DFT results

crystal & space group & system & theory & remark & result & experiment \\
\hline
ordered CaZr$_{0.25}$Ti$_{0.75}$SiO$_{5}$ & P-1 & - & DFT-r2SCAN & - & magnetic moment 0.0 Bohr magnetons per atom & - \\
TaNiB & Cmcm & - & DFT-r2SCAN & - & particle elongation (Gibbs–Wulff construction) 1; equilibrium crystal shape (ECS) flatness 1.03; dominant facet family's share of the equilibrium crystal shape (ECS) area 40 %; Wulff-shape surface energy Σγ_hkl A$_{hkl}$/ΣA_hkl 3.03 J/m^2; ΔE$_{f}$ (5 nm particle) -0.375 eV per atom; sphericity of the Wulff shape 0.94 & - \\
MnAsO4 & P21/c & - & r2SCAN+U & - & density ρ 4.46 g/cm^3; energy relative to competing phases -3 meV/atom & - \\
Sr$_{3}$NiZn$_{2}$ & Pnma & (010)-oriented surface, spin polarisation off & r2SCAN+rVV10 & - & electron work function 2.8 eV & - \\
RbCd(NO$_{2}$)$_{3}$ & R3 & - & r2SCAN+rVV10 & - & density ρ 3.72 g/cm^3; energy relative to competing phases 100 meV/atom; atomization energy per atom 3.80 eV per atom & - \\
alpha-Si$_{3}$N$_{4}$ & - & - & DFT-r2SCAN & - & mean atomic volume 10 Å3/atom & volume = 10.49 Å³/atom (diffraction) \\
ordered RhIn$_{0.2}$Al$_{0.8}$ & P4/mmm & (001)-oriented surface & DFT-r2SCAN & - & electron work function 3.8 eV & - \\
ZnGaSnSb3 & Imm2 & (013) surface & r2SCAN+rVV10 & - & surface formation energy 0.6 J/m^2 & - \\
Sr$_{2}$Rh$_{3}$As$_{3}$ & Immm & - & DFT-r2SCAN & - & E$_{form}$ -0.9 eV per atom & - \\
zinc blende CaTe & - & - & r2SCAN+rVV10 & - & mean atomic volume 44 Å3/atom & CaTe (Fm-3m): volume = 31.93 Å³/atom (diffraction) \\
NiSnO3 & R3c & - & r2SCAN+U & - & density ρ 6.79 g/cm^3; energy relative to competing phases 22 meV/atom & - \\
PtIn31Te16Se32 & Cm & (110) surface & r2SCAN+rVV10 & may be polar & surface formation energy 0.5 J/m^2 & - \\
cubic LaGaO$_{3}$ & - & - & G0W0@r2SCAN & - & calculated QP gap at the G0W0 level 5.04 eV & LaGaO3 (orthorhombic perovskite, Pnma): band gap = 4.4 eV \\
Ti$_{8}$Pb & I4/mmm & - & DFT-r2SCAN & the magnetic order is undecided & largest local moment 0.57 μ_B; saturation magnetization 0.00 T; magnitude of the spin polarization at the Fermi level 0.00 %; FM stabilisation energy against the most favourable competing order -3 meV per magnetic atom & - \\
Sm3SbO3 & C2/m & - & DFT-HSE06 & 4f levels left out & calculated bandgap 1.1 eV & - \\
GdCo$_{4}$Sn$_{6}$ & I-42m & - & DFT-r2SCAN & - & density ρ 8.85 g/cm^3; energy relative to competing phases 46 meV/atom; atomization energy per atom 3.99 eV per atom; total density of states (TDOS) at E$_{F}$ 0.39 per eV per atom & - \\
Nb$_{2}$SiTe$_{4}$ & P-1 & - & r2SCAN+D4 & - & mean atomic volume 26 Å3/atom & - \\
LaHg$_{5}$ & P-62m & - & DFT-r2SCAN & - & shear modulus μ 10 GPa; Young's modulus E 29 GPa & - \\
GdScO3 & Pnma & - & r2SCAN+U ΔSCF, scaled to measurement & - & energy of the first 4f→5d absorption band of Ce³⁺ 3.57 eV & - \\
In2SeS2 & I41md & - & DFT-HSE06 & - & calculated minimum direct band gap 2.70 eV; calculated energy gap including spin-orbit interaction 2.64 eV & - \\
Ti8O15 & P-1 & - & DFT-r2SCAN & the magnetic order is undecided & magnetic moment 0.0 Bohr magnetons per atom & - \\
AuIrTe$_{4}$ & P2/m & (100)-oriented surface & r2SCAN+rVV10 & - & electron work function 5.2 eV & - \\
Zr2TiN & Immm & - & DFT-r2SCAN & - & shear modulus μ 78 GPa; Young's modulus E 199 GPa & - \\
HfPdCu$_{2}$ & Pmmn & - & DFT-r2SCAN & - & E$_{form}$ -0.4 eV per atom & - \\
Ba$_{2}$HgI$_{6}$ & P2$_{1}$/c & - & G0W0@r2SCAN (with r2SCAN's spin-orbit coupling added) & - & calculated G0W0+SOC direct band gap 3.17 eV; calculated difference between the direct and fundamental band gaps (G0W0+SOC) 0.01 eV & - \\
SrSn$_{3}$Se$_{4}$ & R-3m & - & DFT-HSE06 & - & calculated minimum direct band gap 0.45 eV & - \\
Ba4Mn3O10 & Cmce & - & DFT-HSE06 & - & E$_{form}$ -2.4 eV per atom & - \\
SrGd$_{2}$O$_{4}$ & Pnma & - & DFT-r2SCAN & - & magnetic moment 0.0 Bohr magnetons per atom & - \\
InSe & P-3m1 & (0001)-oriented surface & r2SCAN+rVV10 & - & surface formation energy 0.1 J/m^2 & - \\
InSbSe & P-3m1 & - & r2SCAN+rVV10 & - & E$_{form}$ -0.4 eV per atom & - \\
LuNbC$_{2}$ & R-3m & - & r2SCAN, quasi-harmonic to first order & - & mean linear thermal expansion coefficient at room temperature from r2SCAN 8.0 ppm/K; average linear thermal expansion coefficient from 300 to 1000 K calculated with r2SCAN 9.1 ppm/K; r2SCAN-calculated mean Grüneisen constant at room temperature 2.04; α$_{V}$ B$_{T}$ (300 K, r²SCAN) 5.18 MPa/K & - \\
Bi$_{2}$SnSe$_{4}$ & R-3m & (0001)-oriented surface & r2SCAN+rVV10 & - & electron affinity χ from a semilocal functional 5.02 eV; ionisation potential from a semi-local functional 5.60 eV & - \\